Simulation summary

| formula | symmetry | case | measured | theory | result |
|---|---|---|---|---|---|
| CuCr2Mn2O8 | Cmce | - | - | PBE+U | unit-cell edge length a 6.261 Å; b lattice parameter 11.83 Å; c 8.051 Å |
| hexagonal TiMoSe₂Te₂ | No. 187 | biaxially strained by +0.8% in the (0001) plane | - | PBE+D3(BJ) | unit-cell edge length a 3.436 Å; c 13.25 Å; theoretical density 6.826 g cm⁻³; ⟨dNN⟩ 2.651 Å; shortest Ti–X distance (X in the first shell) 2.739 Å; longest Ti–neighbour distance in the first coordination sphere 2.739 Å |
| tetragonal Li₂CaSiO₄ | No. 121 | at p = 2.5 GPa | Li2CaSiO4 (I-42m) at ambient pressure: a = 5.047, c = 6.486 Å (diffraction) | PBEsol | unit-cell edge length a 5.003 Å; c 6.333 Å; theoretical density 3.060 g cm⁻³; ⟨dNN⟩ 1.806 Å; shortest O–X distance (X in the first shell) 1.644 Å; longest O–neighbour distance in the first coordination sphere 1.644 Å |
| TiSiC2 | P3m1 | - | - | PBE | unit-cell edge length a 3.249 Å; c 5.158 Å; theoretical density 3.521 g cm⁻³; ⟨dNN⟩ 1.926 Å; shortest Si–X distance (X in the first shell) 1.889 Å; longest Si–neighbour distance in the first coordination sphere 1.944 Å |